{"compound": "AuPd2InSn2", "system": "(10-10) film, about 12 Å thick (on the ordered crystal's own axes)", "method": "PBEsol", "electron work function [eV]": 4.39}
{"compound": "niobium(IV) selenide", "space_group": "P63/mmc, hexagonal", "system": "Se-site S (site 2 of 2), sublattice concentration 1/32", "method": "rVV10", "remark": "doubtful: the cells may differ in a second way, such as a distortion that only some of them made, so their differences needn't come from the stated change", "near-Fermi-level density of states (DOS, window half-width ≈ 0.4 eV) [states/eV per atom]": 0.639}
{"compound": "YIr2GaSi", "space_group": "P4/nmm", "system": "(100) surface, 8.1 Å film", "method": "PBEsol", "surface energy σ [J/m²]": 1.86}
{"compound": "Nb2MoWSe8", "space_group": "Pm", "method": "GFN1-xTB (tight binding)", "remark": "doubtful: it relaxed to a cell whose proportions differ from the given one's by over 8%", "atomic volume [Å^3/atom]": 18.3}
{"compound": "AsBeGeP", "space_group": "I212121, orthorhombic", "system": "neutral antisite Be on the As sublattice, 64-atom cell, chemical potentials of the pure elements", "method": "PBEsol", "ΔE_f [eV]": 2.86}
{"compound": "Heusler MgNi2Sb (110)", "system": "8.6 Å thick film", "method": "PBEsol+DMFT", "largest paramagnetic-state d-shell local moment at long times [Bohr magnetons]": 0.074, "maximum instantaneous local moment of a d shell [Bohr magnetons]": 0.899, "quasiparticle mass enhancement": 1.284}
{"compound": "cubic perovskite BaMoO3", "space_group": "Pm-3m", "system": "Se substituting for Mo, 1 in 8", "method": "HSE06", "remark": "doubtful: the cell's symmetry or starting geometry may have kept it from a lower structure", "energy of substitution [eV]": 5.92}
{"compound": "PtZn2Zr", "space_group": "F-43m, cubic", "method": "r2SCAN", "lattice parameter a [Å]": 6.368}
{"compound": "zirconium trisulphide", "space_group": "P21/m, monoclinic", "system": "two-dimensional structure, 2L", "method": "MS-PBEl", "conduction band minimum below the vacuum level [eV]": 4.65}
{"compound": "Rh5Cu", "space_group": "C2/m", "system": "(010) surface, 7.5 Å film", "method": "PBEsol", "near-Fermi-level density of states (DOS, window half-width ≈ 0.2 eV) [states/eV per atom]": 1.748}
{"compound": "Ba2O9V3", "space_group": "P21, monoclinic", "system": "Ba-site La (10-fold site), sublattice concentration 1/4", "method": "r²SCAN+rVV10", "calculated widest gap in the density of states around E_F [eV]": 1.726}
{"compound": "FeLuNO (110)", "space_group": "P4/mmm, tetragonal", "system": "4.6 Å thick film", "method": "TM", "remark": "doubtful: it includes the strain energy of another functional's geometry", "surface energy σ [J/m²]": 0.96}
{"compound": "Ag2AlGaMg12", "space_group": "Cmmm, orthorhombic", "method": "LDA", "near-Fermi-level density of states (DOS, window half-width ≈ 0.4 eV) [states/eV per atom]": 0.385}
{"compound": "Bi2PdSn3Sr3", "system": "thin film exposing the (10-10) face, around 14 Å in thickness, indices relative to the ordered structure's axes", "method": "LDA+U", "remark": "doubtful", "electron work function [eV]": 3.23}
{"compound": "Se4Zr5 (110)", "space_group": "I4/m, tetragonal", "system": "14.6 Å thick film", "method": "PBEsol", "near-Fermi-level density of states (DOS, window half-width ≈ 0.2 eV) [states/eV per atom]": 0.538}
{"compound": "AuCo2Hf5", "space_group": "I4/mcm, tetragonal", "system": "neutral antisite Hf on the Co sublattice, 32 atoms per supercell", "method": "PBEsol", "near-Fermi-level density of states (DOS, window half-width ≈ 0.4 eV) [states/eV per atom]": 0.953}
{"compound": "BiNSr3", "space_group": "P63/mmc, hexagonal", "observed": "BiNSr3 (Pm-3m): band gap = 0.89 eV (powder, diffuse reflectance)", "method": "HISS+SOC", "calculated band gap [eV]": 0.81}
{"compound": "FeGa2Y8 (110)", "space_group": "C2/m, monoclinic", "system": "9.5 Å thick film", "method": "HSEsol", "calculated band gap [eV]": 0.00}
{"compound": "FeIn2Rh4Zn", "space_group": "P4/mmm, tetragonal", "method": "PBEsol", "near-Fermi-level density of states (DOS, window half-width ≈ 0.4 eV) [states/eV per atom]": 0.451, "spin polarization near E_F [%]": -43.58, "G_Hill [GPa]": 74.33, "Young's modulus (Voigt–Reuss–Hill average) [GPa]": 197.7, "second-order elastic constant C11 [GPa]": 308.5, "second-order elastic constant C12 [GPa]": 113.0}
{"compound": "PdAu2", "space_group": "R-3m", "method": "LDA", "near-Fermi-level density of states (DOS, window half-width ≈ 0.2 eV) [states/eV per atom]": 0.437}
{"compound": "Sb2Sc2YZr (100)", "space_group": "I4mm, tetragonal", "system": "4.2 Å thick film", "method": "HSE06", "near-Fermi-level density of states (DOS, window half-width ≈ 0.2 eV) [states/eV per atom]": 1.209}
{"compound": "Ga4SSeTe2", "system": "neutral Ga vacancy (site 7 of 8) in a sheet, 32-atom cell, chemical potentials of the pure elements", "method": "PBEsol", "ΔE_f [eV]": 2.59}
{"compound": "Ag2CaMg5", "space_group": "Immm, orthorhombic", "method": "r²SCAN+D3(BJ)-ATM", "enthalpy of formation [eV/atom]": -0.13}
{"compound": "AlAs2Ga8InP8", "space_group": "C2, monoclinic", "method": "PBE0", "remark": "doubtful: it includes the strain energy of another functional's geometry", "ΔE_mix vs. Imm2 Ga4AlAsP4 and Imm2 Ga4InAsP4 [meV atom⁻¹]": -0.661}